[MACE-MPA-0 (machine-learned potential)] strontium titanium ruthenium silicide SrTiRu2Si2 (P4mm): volume per atom = 20.1 Å³ per atom
[GGA-PBEsol] 3C-SiC (F-43m): volume per atom = 10.5 Å³ per atom [experiment: volume = 10.35 Å³/atom (diffraction)]
[revPBE] paraelectric lithium niobate: volume per atom = 11.2 Å³ per atom [experiment: volume = 10.29 Å³/atom (diffraction)]
[PET-OMAD-S (machine-learned potential)] ordered LiTa0.5Nb0.5O3 (R3): volume per atom = 10.5 Å³ per atom
[SevenNet-l3i5 (machine-learned potential)] InGaN2 (P-4m2), +1.5% uniaxial strain along [001]: volume per atom = 13.9 Å³ per atom
[MACE-MPA-0 (machine-learned potential)] Si3Fe (Fm-3m): volume per atom = 12.2 Å³ per atom
[PBE+D3(BJ)] molybdenum rhenium selenide MoReSe4 (P-6m2), at 3 GPa: volume per atom = 18.5 Å³ per atom
[r2SCAN+rVV10] Pt7NiGeSi7 (Pm): volume per atom = 14.8 Å³ per atom
[GGA-PBEsol] zinc tin nitride (ZnSnN2) (R3m): volume per atom = 13.5 Å³ per atom
[MACE-MPA-0 (machine-learned potential)] titanium niobium oxide TiNbO4 (I-4m2), +2.4% biaxial strain in the (001) plane: volume per atom = 12.8 Å³ per atom
[SCAN] zinc-blende boron phosphide (F-43m): volume per atom = 11.6 Å³ per atom [experiment: volume = 11.68 Å³/atom (diffraction)]
[rev-vdW-DF2] iron palladium (FePd) (Pm-3m) (remark: not the ground state): volume per atom = 13.8 Å³ per atom